First-principles data

We ran r2SCAN+D3(BJ)-ATM on B32 LiAl ((110)-plane biaxial strain: +1.5%) and found that its electronic density of states near the Fermi level (within about 0.2 eV) is 0.152 states/eV per atom, its ⟨v_F⟩ is 5.349 10⁵ m/s, its Drude ħω_p (rms average over x, y and z) is 2.611 eV, its strain energy per atom is 2.889 meV/atom and its average of the two in-plane principal stresses (tension taken as positive) is 1.926 GPa.
We ran MACE-MPA-0 (machine-learned potential) on orthorhombic W2IrAg in Pmmm (remark: without LO-TO splitting) and found that its highest Γ-point phonon frequency is 188 cm^-1.
We ran optB88-vdW on monoclinic MgCdZn2S4 in Cm and found that its average electron effective mass is 0.17 mₑ.
We ran N12-SX on cubic La2InGe in Fm-3m and found that its calculated E_g is 0.00 eV.
We ran rev-vdW-DF2 on GeAlSbSe in P3m1 and found that its calculated E_g is 0.48 eV.
When BaO in F-43m is calculated with r²SCAN, the bulk modulus B is 53 GPa. In the lab, BaO (halite, Fm-3m) shows a bulk modulus of 66.2 GPa (298 K, isothermal, K' fixed at 5.7).
We ran PBEsol on Cu3Au-type PtCu3 and found that its minimum optical phonon frequency ω_min at the Γ point (imaginary modes negative) is 143.8 cm^-1.
When tetragonal BaCd2Sb in P4mm is calculated with r²SCAN, the density is 6.080 g cm⁻³, the mean nearest-neighbour distance is 3.140 angstrom, the lattice parameter a is 4.464 angstrom, the lattice constant c is 6.633 angstrom and the avg. NN distance at the Cd site (6 neighbors) is 3.115 angstrom.
We ran TASK on tetragonal CaSeO4 in I-4 (remark: doubtful) and found that its hole effective mass (harmonic mean over directions) is 7.264 mₑ.
We ran HSEsol on tetragonal NbPt in P4/nmm and found that its θ_D from elastic constants is 273.4 K.
We ran PBEsol on orthorhombic ScPdAg in Fmm2 and found that its electronic density of states near the Fermi level (within about 0.4 eV) is 0.549 states/eV per atom.
We ran r²SCAN on orthorhombic La2Cu4Zn2GaSn in C222 and found that its electronic density of states near the Fermi level (within about 0.2 eV) is 0.583 states/eV per atom.
We ran PET-OMat-S (machine-learned potential) on InAl3P2As2 in Amm2 (+2.4% uniaxial strain along [100]) and found that its direction-averaged lattice contribution to the thermal conductivity at 300 K is 22.05 W m-1 K-1 and its mean κ_lat of the monoisotopic crystal at T = 300 K is 22.09 W m-1 K-1.
We ran PBEsol on CaCu2Sn in R-3m (on the lattice of CaPd2Sn) (remark: without LO-TO splitting) and found that its highest Γ-point phonon frequency is 219 cm^-1.
We ran PBEsol on orthorhombic Cs2CaTe2 in Ibam and found that its volume per atom is 48.2 Å^3/atom.
When tetragonal Mg3Sc4Ir in P4/mmm is calculated with r2SCAN+rVV10 (remark: doubtful: the average over energy may be far from the value at the Fermi level itself, and can even change the other way), the electronic density of states near the Fermi level (within about 0.2 eV) is 0.718 states/eV per atom.
When orthorhombic TiNb2C2 in Immm is calculated with SevenNet-0 (machine-learned potential), the volume per atom is 12.9 Å^3/atom.
When orthorhombic SnSi2CGe2 in Imm2 is calculated with BEEF-vdW, the formation energy from the elements is 0.39 eV per atom.
We ran PBEsol on tetragonal WVSi4 in P4/nmm and found that its formation energy from the elements is -0.49 eV per atom.
When monoclinic BaAgBr3 in C2/m is calculated with PET-OMat-S (machine-learned potential), the bulk modulus B is 20 GPa.
When tetragonal HfTi3N4 in I4/mmm is calculated with LDA (remark: doubtful: it includes the strain energy of another functional's geometry), the formation energy from the elements is -2.14 eV per atom.
When tetragonal Sr2CuInO3S in P4/nmm ((001)-plane biaxial strain: +1.6%) is calculated with r²SCAN, the strain energy per atom is 4.685 meV/atom and the average of the two in-plane principal stresses (tension taken as positive) is 2.832 GPa.
When cubic AuLi3 in Pm-3m is calculated with HSE06, the volume per atom is 15.7 Å^3/atom. When AuLi3 (Fm-3m) is measured, the volume is 15.64 Å³/atom (diffraction).
We ran HSE06 on tetragonal Ag2ZnAsS4 in I-42m and found that its electronic density of states near the Fermi level (within about 0.2 eV) is 0.284 states/eV per atom.
We ran PBEsol on Pb4Se3S in Pm-3m and found that its density is 8.189 g cm⁻³, its mean nearest-neighbour distance is 3.030 angstrom, its lattice parameter a is 6.060 angstrom, its mean bond length at the Se site for 6-fold coordination is 3.030 angstrom and its mean bond length at the S site for 6-fold coordination is 3.030 angstrom.
When orthorhombic Cs2Rb2K3NaS4 in Fmm2 is calculated with r²SCAN, the formation energy from the elements is -1.24 eV per atom.
We ran DD-r2SCANH+SOC on Ge2Nb2O7 in C2/m and found that its calculated minimum direct band gap is 2.907 eV.
When rhombohedral FeMnO3 in R-3 is calculated with HSE06 (remark: doubtful: the run may have ended in a false, metastable or unconverged electronic or spin state), the calculated E_g is 0.00 eV.
When V6ZnSb in Pm-3 is calculated with PBEsol (remark: without LO-TO splitting), the highest Γ-point phonon frequency is 273 cm^-1.
We ran r²SCAN on tetragonal MgRhZn in I4mm and found that its formation energy from the elements is -0.43 eV per atom.
We ran HSE06 on monoclinic Ag2HgGeS2Te2 in C2 (uniaxially strained by -4.5% along [010], zero transverse strain) and found that its calculated E_g is 0.94 eV.
We ran PBEsol on rhombohedral In3Ga5P2As6 in R3m and found that its volume per atom is 24.0 Å^3/atom.